Compound; Space group; Case; Theory; Remark; Result; expt.
rhombohedral AgLiCl2; R-3m; +0.5% [0001] uniaxial strain; PBEsol; -; mean transverse strain -0.224 %; -
2H delafossite copper gallium oxide; -; under biaxial strain of -1.5% in the (0001) plane; PBEsol; -; "energy relative to the unstrained cell 4.510 meV/atom; mean in-plane stress, positive in tension -4.697 GPa"; -
orthorhombic Si4CGe3; Amm2; -0.8% [010] uniaxial strain; rVV10; -; calculated band gap 0.00 eV; -
orthorhombic SnWO5; Pmn21; -; PBE; -; "lattice constant a 3.817 Å; lattice constant b 3.893 Å; lattice constant c 13.66 Å; density 6.259 g/cm³; mean distance to the nearest neighbour 1.900 Å; shortest distance from Sn to its first shell of neighbours 1.955 Å"; -
tetragonal MgLaLuO4; I4mm; -; PBE; -; energy of formation -3.02 eV per atom; -
Co10Pt5Ni; Pm; -; RPBE; -; net moment 1.28 μB per atom; -
monoclinic In2AlGaO6; Cm; -; MACE-MPA-0 (machine-learned potential); -; lowest optical phonon at the zone centre (negative if imaginary) 71.53 cm⁻¹; -
rhombohedral NiCu4Al2; R3m; under biaxial strain of +1.5% in the (0001) plane; PBE; -; volume 13.0 Å³ per atom; -
MnSe2; Pa-3; +3% biaxial strain in the (001) plane; HSE03; not the ground state; net moment 0.34 μB per atom; MnSe2 (P-3m1): saturation moment per atom = 1.3 μB (monolayer, film, approximate, MBE-grown on GaSe-seeded GaAs)
trigonal Zn4SSeTe2; P3m1; -; MS2; -; mean electron mass 0.14 electron masses; -
SnSiGe2; P-4m2; -3% uniaxial strain along [100], other dimensions held; rSCAN; -; "energy relative to the unstrained cell 10.19 meV/atom; uniaxial stress, positive in tension -4.511 GPa"; -
hexagonal WSeTe; P63mc; +2% [11-20] uniaxial strain; TASK; doubtful; mean electron mass 0.47 electron masses; -
L21 CrCo2Al; -; -; PBEsol; -; "mean Fermi velocity 1.201 10⁵ m/s; spin polarisation near the Fermi level 99.02 %; largest spin moment on one atom 1.401 μB"; -
orthorhombic Mg5ZnO6; Cmmm; -; PBEsol+D3(BJ); -; mean electron mass 0.32 electron masses; -
tetragonal HfZr2TiO8; I-42m; +0.5% [110] uniaxial strain; PBEsol; -; "hole mass (harmonic mean over directions) 1.585 m_e; energy relative to the unstrained cell -0.023 meV/atom; uniaxial stress, positive in tension -0.162 GPa"; -
β-tungsten monoboride; Cmcm; -1.5% [001] uniaxial strain; PBE; -; "density of states within about 0.2 eV of the Fermi level 0.421 states/eV per atom; mean Fermi velocity 6.517 10⁵ m/s; energy relative to the unstrained cell 2.920 meV/atom; uniaxial stress, positive in tension -5.902 GPa"; -
trigonal Cd8S4Se3Te; P3m1; -; r2SCAN; doubtful: the gap is so narrow that the bands may be inverted; hole mass (harmonic mean over directions) 0.307 m_e; -
trigonal Ga2AlP3; P3m1; lattice parameters set to Ga2AlAs3 values; PET-MAD-S 1.6+D3(BJ) (machine-learned potential); -; "elastic constant C44 39.54 GPa; Poisson's ratio (Hill average) 0.163; longitudinal speed of sound in a polycrystal 5.865 km/s; transverse speed of sound in a polycrystal 3.721 km/s; elastic Debye temperature 431.7 K"; -
hexagonal CsNiI3; P63/mmc; -; r²SCAN+rVV10; -; calculated band gap 1.45 eV; optical gap = 1.47 eV (powder, diffuse reflectance)
hexagonal ZrFe6Ge6; P6/mmm; ferromagnetic (0001) sheets with alternating magnetization; r2SCAN; -; net moment 0.00 μB per atom; -
monoclinic AgB3P3; Pm; -; LDA; -; density of states within about 0.2 eV of the Fermi level 0.160 states/eV per atom; -
ordered SnS0.5Se0.5; -; freestanding sheet; rSCAN; -; ionization potential 4.43 eV; -
tetragonal Sr2NbWO6; P4/m; -; PBEsol; -; density of states within about 0.2 eV of the Fermi level 0.241 states/eV per atom; -
trigonal InGa5As2Sb4; P3m1; -; AM05; -; calculated band gap 0.00 eV; -